{"compound": "chlorargyrite (AgCl)", "system": "temperature: 300", "method": "self-consistent phonons (a learned potential corrected by r2SCAN+rVV10, on DFT's structure as the potential relaxed it when warm)", "minimum static SCPH frequency in the supercell at 300 K with a machine-learned potential corrected to r2SCAN [1/cm]": 16, "lowest static phonon frequency among unit-cell-doubling modes at 300 K from SCPH using an r²SCAN-corrected interatomic potential [1/cm]": 26, "static ω(Γ) of the lowest optical branch at T = 300 K (SCPH, ML potential corrected to r2SCAN) [1/cm]": 110, "SCPH static frequency of the lowest Γ-point optical mode (if polar) at 300 K with an r2SCAN-corrected MLIP [1/cm]": 110, "degree of anharmonicity σ at 300 K from SCPH, as relaxed with a machine-learning potential corrected to r²SCAN+rVV10": 0.46, "vibrational free energy at 300 K from SCPH with an r2SCAN-corrected potential [meV/atom]": -65.2}
{"compound": "Na3AlF6", "space_group": "R3", "method": "DFT-PBEsol", "mean atomic volume [Å^3/atom]": 12.2, "measured": "Na3AlF6 (P21/c): volume = 11.75 Å³/atom (diffraction)"}